Simulation summary

1. hexagonal ordered Sn0.5Ge0.5 in P6_3mc: PET-OMat-S (machine-learned potential) energy relative to the P3m1 structure -45.27 meV/atom
2. rhombohedral ordered ZnS0.5Te0.5 in R3m, +1.5% uniaxial strain along [0001]: MACE-MPA-0 (machine-learned potential) energy relative to the unstrained cell 1.525 meV/atom, uniaxial stress, positive in tension 1.318 GPa
3. ZrPtS4 in P2/m, +0.75% biaxial strain in the (100) plane: vdW-DF2 mean electron mass 0.46 electron masses
4. rhombohedral magnesium metastannate in R32: DFT (PBE) lowest optical phonon at the zone centre (negative if imaginary) 185.8 cm⁻¹
5. orthorhombic ordered Zn0.5Hg0.5Se0.5Te0.5 in Pmm2: Stillinger-Weber (force field) volume 28.0 Å³ per atom
6. orthorhombic GaIn2Sb3 in Imm2: DFT (PBEsol) elastic Debye temperature 210.4 K
7. HfS2 in Fd-3m, -1% biaxial strain in the (111) plane: DFT (PBE) volume 22.9 Å³ per atom
8. trigonal NiCo2Pt in P3m1: PET-OMat-S (machine-learned potential) bulk modulus 208 GPa
9. cubic niobium nitride in Fm-3m: DFT (PBE) bulk modulus 306 GPa [measured: bulk modulus 292 GPa (single crystal, from measured single-crystal elastic constants)]
10. cubic barium fluoride in Fm-3m, on the lattice of SrF2: PBE+D3 calculated band gap 7.53 eV [measured: unstrained BaF2 (cubic fluorite, Fm-3m): band gap 11.0 eV]
11. lautite (CuAsS) in Pnma: DFT (PBE) energy of formation -0.18 eV per atom [measured: formation enthalpy -64.3 kJ/mol (at 298 K, by electromotive force measurements)]
12. La2FeAlO6 in P4/mmm: SevenNet-0 (machine-learned potential) volume 11.7 Å³ per atom
13. In4GaAlP6 in Cm, +2.25% shear strain between [001] and [010]: DFT (PBEsol) energy relative to the unstrained cell 0.919 meV/atom, shear stress 0.554 GPa
14. trigonal MoTaS2Te2 in P3m1: rVV10 density 7.139 g/cm³, mean distance to the nearest neighbour 2.591 Å, lattice constant a 3.484 Å, lattice constant c 13.20 Å, mean distance from the Ta site to its 6 nearest neighbours 2.661 Å
15. trigonal MoWTaP3 in P3m1: MACE-MPA-0 (machine-learned potential) volume 14.6 Å³ per atom
16. orthorhombic NbV2TiO8 in Cmm2: DFT (PBE) density of states within about 0.4 eV of the Fermi level 0.376 states/eV per atom, spin polarisation near the Fermi level 93.66 %, largest spin moment on one atom 1.407 μB